{"formula": "Sb2S2Se", "sg": "R-3m", "xc": "r²SCAN+D3(BJ)", "volume [Å³ per atom]": 25.1}
{"formula": "CsTlCuAgBr3Cl", "sg": "P1, #1", "xc": "r²SCAN+SOC", "mean electron mass [electron masses]": 0.66}
{"formula": "Li3Au3H4F2", "sg": "Cm, #8", "xc": "SevenNet-l3i5+D3(BJ) (machine-learned potential)", "elastic Debye temperature [K]": 159.0}
{"formula": "TaPt", "sg": "P4/mmm, #123", "xc": "PBEsol+SOC", "energy of formation [eV per atom]": -0.64}
{"formula": "Ti3Sn", "sg": "Pm-3m, #221", "case": "+1.6% biaxial strain in the (001) plane", "xc": "PET-OMat-S (machine-learned potential)", "lowest optical phonon at the zone centre (negative if imaginary) [cm⁻¹]": 148.2}
{"formula": "In4P2AsSb", "sg": "I-4", "xc": "PET-OMat-S (machine-learned potential)", "shear modulus (Hill average) [GPa]": 26.48, "Young's modulus (Hill average) [GPa]": 67.24, "elastic constant C11 [GPa]": 72.10, "elastic constant C12 [GPa]": 36.53, "elastic constant C13 [GPa]": 37.30, "elastic constant C33 [GPa]": 71.12}
{"formula": "Nb5Mo", "sg": "Cmmm, #65", "xc": "r2SCAN", "lattice constant a [Å]": 3.273, "lattice constant b [Å]": 13.65, "lattice constant c [Å]": 4.718, "density [g/cm³]": 8.833, "mean distance to the nearest neighbour [Å]": 2.764, "mean distance from Nb to its 8 nearest neighbours [Å]": 2.844}
{"formula": "Co2FePb", "sg": "Fm-3m, #225", "xc": "r2SCAN", "lowest optical phonon at the zone centre (negative if imaginary) [cm⁻¹]": 154.0}
{"formula": "BaPdAlSi2", "sg": "I4mm", "xc": "HSE06", "energy of formation [eV per atom]": -0.52}
{"formula": "BaSr3Mg2As2P2", "sg": "Cm", "xc": "r2SCAN", "mean electronic relative permittivity": 7.366, "long-wavelength refractive index (mean over directions)": 2.714}
{"formula": "Mg6CdZn", "sg": "I4/mmm, #139", "xc": "optB88-vdW", "remark": "doubtful: it includes the strain energy of another functional's geometry", "energy of formation [eV per atom]": -0.02}
{"formula": "Cd2MgS3", "sg": "P63mc, #186", "xc": "HSE06", "remark": "without LO-TO splitting", "top optical phonon [cm⁻¹]": 386}
{"formula": "Si5C3", "sg": "R3m", "case": "+1% uniaxial strain along [0001]", "xc": "PBEsol", "remark": "without LO-TO splitting", "top optical phonon [cm⁻¹]": 856}
{"formula": "ZrPdSi", "sg": "P-62m, #189", "xc": "MACE-MPA-0 (machine-learned potential)", "energy of formation [eV per atom]": -0.95}
{"formula": "CaHgNi4", "sg": "F-43m, #216", "xc": "PET-OMat-S (machine-learned potential)", "volume [Å³ per atom]": 14.6}
{"formula": "Sc2CuAgSe4", "sg": "Cm, #8", "xc": "PET-OMat-S+D3(BJ) (machine-learned potential)", "bulk modulus [GPa]": 58}
{"formula": "SrAg2PbCl6", "sg": "R-3, #148", "case": "+1.5% uniaxial strain along [1-100]", "xc": "HSE06", "volume [Å³ per atom]": 30.2}
{"formula": "La2AlSi", "sg": "Pmc21, #26", "xc": "r²SCAN+SOC", "calculated band gap [eV]": 0.00}
{"formula": "MgHg6Se5Te2", "sg": "R3m, #160", "case": "-2.4% biaxial strain in the (0001) plane", "xc": "HSE06", "volume [Å³ per atom]": 29.9}
{"formula": "BeHgZn2S4", "sg": "R3m, #160", "case": "+0.75% uniaxial strain along [1-100]", "xc": "r2SCAN", "remark": "without LO-TO splitting", "top optical phonon [cm⁻¹]": 597}
{"formula": "ZrCu5", "sg": "P6/mmm, #191", "xc": "PBEsol", "volume [Å³ per atom]": 13.4}
{"formula": "LiSnGaF6", "sg": "P312, #149", "xc": "PBEsol", "mean electron mass [electron masses]": 0.64}
{"formula": "BeZnPb2As4", "sg": "I-4, #82", "xc": "PBEsol", "density of states within about 0.4 eV of the Fermi level [states/eV per atom]": 0.118, "highest zone-centre vibration of the computed cell [cm⁻¹]": 511.8}
{"formula": "HfTaNbAu", "sg": "F-43m", "xc": "PBEsol", "elastic Debye temperature [K]": 260.1}
{"formula": "rhombohedral LaFeO3", "sg": "R-3c", "xc": "HSE06", "largest spin moment on one atom [μB]": 4.189, "expt.": "LaFeO3 (Pnma): ordered moment 4.6 μB (for Fe)"}
{"formula": "Li2InRhO4", "sg": "P2/m, #10", "xc": "PBEsol", "remark": "doubtful", "mean electronic relative permittivity": 5.462, "long-wavelength refractive index (mean over directions)": 2.337}
{"formula": "palmierite-type Ba3V2O8", "xc": "r2SCAN", "lattice constant a [Å]": 5.790, "lattice constant c [Å]": 21.34, "density [g/cm³]": 5.161, "mean distance to the nearest neighbour [Å]": 1.929, "shortest distance from Ba to its first shell of neighbours [Å]": 2.615, "longest distance from Ba to its first shell of neighbours [Å]": 2.953, "expt.": "a = 5.762, c = 21.287 Å (diffraction), density 5.14 g/cm³ (hexagonal, 298 K)"}
{"formula": "CsRbZnS", "sg": "F-43m, #216", "xc": "PET-OMat-S (machine-learned potential)", "remark": "without LO-TO splitting", "top optical phonon [cm⁻¹]": 94}
{"formula": "B-Ta2O5", "sg": "C2/c, #15", "xc": "HISS", "calculated smallest direct gap [eV]": 5.761, "expt.": "Ta2O5 (Amm2): band gap 4.0 eV (powder, diffuse reflectance)"}
{"formula": "Mg3SSeTe", "sg": "Cm, #8", "xc": "PBEsol", "bulk modulus [GPa]": 46}
{"formula": "Ta4GeSi7", "sg": "Pmm2, #25", "xc": "SCAN", "density of states within about 0.4 eV of the Fermi level [states/eV per atom]": 0.272}
{"formula": "W2NbMo5", "sg": "C2/m, #12", "xc": "r²SCAN+SOC", "density of states within about 0.2 eV of the Fermi level [states/eV per atom]": 0.494}